Simulation summary

compound, symmetry, system, method, volume [Å³ per atom], lab value
Tl₃AsS₃, R3m, ε_biax = +0.8% in the (0001) plane, DFT (LDA), 24.4, unstrained Tl3AsS3 (R3m): volume = 26.41 Å³/atom (diffraction)